Task: estimate the HSE06 hybrid DFT result for SbO(PO4) (C2/c).
Answer: calculated lowest direct bandgap 4.84 eV

Task: estimate the r²SCANh result for BiTaO4 (Cmc2_1).
Answer: calculated lowest direct bandgap 4.31 eV, crystallographic density D_x 9.11 g/cm3 and energy above the lowest-energy combination of other phases 25 meV/atom
Experimentally, BiTaO4 (phase not stated) has a density of 9.149 g/cm³ (from XRD lattice parameters). Experimentally, BiTaO4 (P-1) has a band gap of 3.06 eV (powder, UV-vis diffuse reflectance).

Task: estimate the r2SCAN meta-GGA result for BaCu3O4 (Cmmm).
Answer: calculated lowest direct bandgap 1.05 eV

Q: What does r2SCAN meta-GGA give for LiNbO3 (I4mm)?
A: The calculated lowest direct bandgap is 3.31 eV.
Experimentally, LiNbO3 (R3c) has a smallest direct gap of 4.3 eV (single crystal, 298 K, direct transition).